{"formula": "rocksalt-structured AlN with substitutional Cr at a cation fraction of 8.33%", "case": "zero external stress, random alloy modelled by one Al₄₄Cr₄N₄₈ SQS", "xc": "r2SCAN+rVV10", "remark": "the same calculation in HSE06 missed its lab check; an electronic state is unsure", "calculated bandgap (counting any defect levels) [eV]": 2.33}
{"formula": "amorphous InGaZnO4 (cooled at 270 K/ps)", "case": "O atom (neighbours Ga at 1.87 Å (which has 4 O), In at 2.07 Å (5 O), In at 2.14 Å (5 O); 2.31 Å from the defect) at an O vacancy holding one H (charge +1; as H on metal; the missing O was bonded to 2 In and 1 Ga; nearest metals Ga at 1.9 Å, In at 2.1 Å, In at 2.5 Å, Ga at 3.5 Å and In at 3.5 Å)", "xc": "LAK ΔSCF on r2SCAN geometries", "remark": "not checked against measurements; a learned potential made the glass; without the cell's charged background, about 0.2 eV higher per unit of positive charge", "O 1s core-level shift (CLS) from the mean O binding energy in the pristine film [eV]": 0.56}
{"formula": "clean Si(001)-(2×1)", "case": "reaction C2H4(g) → C2H4* (addition to dangling bonds; one C atom bonds to each site) at neighbouring atoms of two dimers in one row (bare Si and bare Si), slab model with a 2.36 nm² lateral cell", "xc": "RPBE//r2SCAN+rVV10", "remark": "r2SCAN+rVV10 missed its lab check on barriers; a state with two lone dangling bonds may have a lower, spin-polarized form", "activation barrier from the adsorbed state [eV]": 0.09, "E_TS relative to separated reactants [eV]": -0.08, "barrier for the reverse reaction [eV]": 1.23}
{"formula": "gaseous (3-aminopropyl)triethoxysilane (APTES)", "case": "C atom (bonded to 2 H and 2 C), in the isolated-molecule limit", "xc": "r2SCAN+rVV10", "d_min(C–H) [angstrom]": 1.09, "length of the longest carbon–hydrogen bond [angstrom]": 1.10, "min. C-C bond distance [angstrom]": 1.52, "length of the longest carbon–carbon bond [angstrom]": 1.53}
{"formula": "bare C54-TiSi2(001)", "case": "reaction [C4H9S]* + MoCl5 → Cl* + [C4H9S]MoCl4 at a full inhibitor layer of butanethiol (bound by BuSH → C4H9S* + H*; 5.1 per nm²), 1.57 nm² cell, gas at 10 Pa", "xc": "transition-state theory on optB88-vdW//r2SCAN+rVV10", "remark": "not checked against measurements; each molecule is taken to wait as the bound ion; from a constrained structure, not a true saddle; other bonds change too; the adsorbed precursor is ionized, so this holds only at about one per cell; the slab has a lower form; with estimated vibrations", "activation energy of the reaction from the adsorbed state, from the local Arrhenius slope at 400 °C [eV]": 1.58, "log10 of the forward rate constant from the adsorbed state (s⁻¹) at 400 °C": -1.1}
{"formula": "a-Si₃N₄ surface bearing 4.3 NH₂ groups and 4.3 NH groups per nm²", "case": "reaction N-[C3H7Cl2Si]* + MoCl5 → N-MoCl4* + [C3H7Cl2Si]Cl at a full inhibitor layer of trichloro(propyl)silane (bound by Si(nPr)Cl3 + H* → SiC3H7Cl2* + HCl; 2.6 per nm²), less one molecule per cell,, 1.16 nm² of surface per supercell", "xc": "rev-vdW-DF2//r2SCAN+rVV10", "remark": "not checked against measurements; its edge-sharing tetrahedra may be unusually reactive; one patch of a glass that a learned potential made; the separated products may be too high; the slab has a lower form", "reaction energy from the separated reactants to the separated products [eV]": -1.50}
{"formula": "bare (10-10) face of AlN", "case": "C atom (in CH3; bonded to 3 H, and to Al of the surface; one of 2 alike) of reacted InMe3 (split into CH3In (on N) and 2 × CH3 (on Al)), θ = 1.08 nm⁻²", "xc": "r2SCAN+rVV10", "remark": "other products may be lower", "d_min(C–H) [angstrom]": 1.09, "length of the longest carbon–hydrogen bond [angstrom]": 1.10, "r(C_ads–Al_surf) [angstrom]": 2.01, "vertical position with respect to the top non-H surface atom prior to adsorption [angstrom]": 2.1}
{"formula": "(0001) face of alpha-quartz SiO₂ bearing 9.7 geminal silanols per square nanometer", "case": "etch step (*O)2SiF2 + COF2(g) → (*O)SiF3 + *OCOF (COF2 breaking the Si-O back bond), simulation box with 1.44 nm² in-plane area", "xc": "r2SCAN+rVV10", "remark": "not checked against measurements", "E_ads = E(surface + reactant) − E(surface) − E(reactant) [eV]": -0.45, "energy of reaction (infinitely separated reactants to product) [eV]": 0.52}
{"formula": "Cl in place of O in the a-Al₂O₃ stack between Mo(110) electrodes, with an added 6.2 O/nm²", "case": "1.5 Å from the outermost atomic plane of the electrode at interface 1, coordinated by 1 Al and 3 Mo, 8.9×10¹³ cm⁻²", "xc": "PBEsol", "remark": "one site in one model; includes a wider rearrangement of the stack; only its sign was checked against measurements", "shift in electron barrier height (positive if the EWF increases) [eV]": -0.10}
{"formula": "clean Mo(110)", "case": "C atom (bonded to H and 2 C, and to Mo of the surface; C-C 1.43 to 1.45 Å, C-surface Mo 2.53 Å; one of 3 alike) of intact adsorbed benzaldehyde, θ = 0.89 nm⁻²", "xc": "PBEsol ΔSCF on r2SCAN+rVV10 geometries", "remark": "its lab check passed, but had no case like this", "C 1s binding energy (referenced to the Fermi level, calibrated to one measured line) [eV]": 284.72}
{"formula": "gaseous CuCp(OH)", "case": "name: (cyclopentadienyl)(hydroxo)copper", "xc": "r2SCAN-D4//ωB97X-D3(BJ)", "remark": "not checked against measurements; the double hybrid and the other functionals disagree", "vertical electron affinity [eV]": 1.54, "EA_ad (rearranged anion structure) [eV]": 2.02, "E(neutral) − E(anion) at the rearranged anion geometry [eV]": 2.41}
{"formula": "hafnon (HfO₄Si)", "case": "(P_Si + Hᵢ) complex, charge 0, Cs symmetry, local vibrational mode: the 4th highest of 6, mostly of atoms other than the defect's H and P, in a phonon gap", "xc": "r2SCAN", "remark": "its lab check passed, but had no case like this", "wave number within the harmonic approximation [cm-1]": 855, "harmonic LVM frequency with one ¹⁶O located 1.63 Å from the defect P replaced by ¹⁸O [cm-1]": 834}
{"formula": "clean Ru(0001)", "case": "MoCl5 adsorbed on a full inhibitor layer of butylphosphonic acid (bound by BuPO3H2 → PC4H10O3* + ½ H2; 5.7 per nm²), 1.57 nm² of surface per supercell", "xc": "r2SCAN+rVV10", "remark": "the adsorbed precursor is ionized, so this holds only at about one per cell; the reference layer relaxed to a lower form", "nearest-neighbor distance from the molecule's Cl to inhibitor H [angstrom]": 2.75, "height of the precursor Mo atom above the topmost heavy atom of the undisturbed layer [angstrom]": 1.8, "net Bader charge of the adsorbed molecule [e]": -0.70}
{"formula": "an adlayer of NO on Si-terminated NiSi2(111)", "case": "1.15 nm² cell", "xc": "optB88-vdW//rev-vdW-DF2", "remark": "not checked against measurements; the surface itself rearranges; at best metastable in rev-vdW-DF2", "adsorption energy per adsorbate averaged over the adlayer, 7.8 per square nanometre, negative if bound [eV]": -2.19, "adsorption energy per adsorbate averaged over the adlayer, 8.7 per square nanometre, negative if bound [eV]": -2.18}
{"formula": "the gas-phase dissociation Y(SiH3)Cl2⁻ → Y(SiH3)Cl⁻ + Cl", "xc": "ωB97M-V//ωB97X-D3(BJ)", "remark": "not checked against measurements", "dissociation energy (T = 0 K) [eV]": 5.40}
{"formula": "solid Sn(C9H15N2Si)Cl3 (C9H15N2Si has SMILES Cc1cccc([N-][Si](C)(C)C)n1)", "case": "P-1 phase, molecular solid, 4 formula units in each primitive cell", "xc": "rev-vdW-DF2", "volumetric mass density [g/cm3]": 1.776}
{"formula": "aqueous cleavage of the Si-O bond of Si(CH3)-O at a corner of the cage Si4O6, whose other corners bear H (a cluster model of a low-k organosilicate) by F⁻", "case": "3 additional explicit H₂O, etchant at 1 mol L⁻¹, associative reaction path", "xc": "r2SCAN-D4/SMD//B3LYP-D4", "remark": "this method missed its lab check; the change with temperature is unreliable", "log10 k (Eyring, per bond, k in s⁻¹, 80 °C, 1 M etchant)": 5.2}
{"formula": "gaseous Ta(SiCl3)F4", "xc": "ωB97X-D3(BJ)", "dipole moment μ [D]": 1.06}
{"formula": "gaseous Ru(allyl)2", "xc": "ωB97M-V//PBE0-D3(BJ)", "remark": "a ground state's spin is unsure", "electronic ground-state spin multiplicity": 1}
{"formula": "gaseous ReO2⁺", "case": "triplet, cation of: rhenium dioxide", "xc": "ωB97X-D3(BJ)", "remark": "a ground state's spin is unsure", "Hirshfeld atomic charge of Re [e]": 1.24, "Hirshfeld charge on each O atom [e]": -0.12, "unpaired spin population on rhenium from Hirshfeld analysis": 1.76, "spin population (Hirshfeld) of each oxygen atom": 0.12}
{"formula": "clean α-Al₂O₃(0001) surface", "case": "reaction Al* + NbCl5(g) → [1 Nb in Al's place, with 2 Cl adsorbed]* + AlCl3(g) at a top Al atom (originally bonded to 3 O), periodic surface cell, 1.37 nm² in area", "xc": "rev-vdW-DF2//r2SCAN+rVV10", "remark": "not checked against measurements", "ΔE_conv [eV]": -2.02}
{"formula": "amorphous multicomponent oxide with In, Ga and Zn cations in a mole ratio of 1:1:4", "case": "Zn atom (with a share of the trapped electrons; neighbours O at 1.93 and 2.03 Å; nearest metal Zn at 2.42 Å; 1.53 Å from the defect) at an O vacancy (charge 0; the missing O was bonded to 1 In and 3 Zn; nearest metals Zn at 1.5 Å, Zn at 1.7 Å, Zn at 1.8 Å, In at 2.3 Å and Zn at 3.3 Å)", "xc": "LAK on r2SCAN geometries", "remark": "such values missed their lab check; a learned potential made the glass", "⁶⁷Zn NQCC (C_Q) [MHz]": 40.0, "electric field gradient asymmetry parameter": 0.55}
{"formula": "CsCl-type AlIr", "xc": "PBEsol", "lattice parameter along the a axis [angstrom]": 2.989, "experiment": "a = 2.983 Å (powder)"}
{"formula": "the reaction CHCHC(CHC)CHC* + O* → CCHC(CHC)CHC* + OH* on Co(0001)", "xc": "rev-vdW-DF2", "C-H separation at the saddle point for the dissociating bond [angstrom]": 1.42, "H-O bond length in the transition state (forming bond) [angstrom]": 1.26, "rigid-slab imaginary frequency at the first-order saddle point, given as a positive number [cm-1]": 1551, "net charge on the adsorbate at the saddle point (Bader partitioning) [e]": -2.29, "change in forward activation energy on including zero-point energy [eV]": -0.14}